Computed values

Tl2O (space group R-3m)
functional: DFT-LDA
lattice parameter a: 3.442 angstrom
lattice parameter c: 37.118 angstrom
experiment: a = 3.516, c = 37.84 Å (anti-CdI2 polytype, rhombohedral)

NaBrO3 (space group P2_13)
functional: r2SCAN0
compression modulus: 34 GPa
experiment: bulk modulus = 29.71 GPa (cubic, single crystal, 300 K, Hill average of single-crystal constants, adiabatic, ultrasonic pulse)

BaEr2ZnO5 (space group Pnma)
functional: B3LYP
volume per atom: 13.9 Å3/atom
experiment: volume = 13.70 Å³/atom (diffraction)

rock-salt PbTe (space group Fm-3m)
functional: DFT (PBEsol)
lattice parameter a: 6.444 angstrom
experiment: a = 6.44 Å (NaCl type (B1))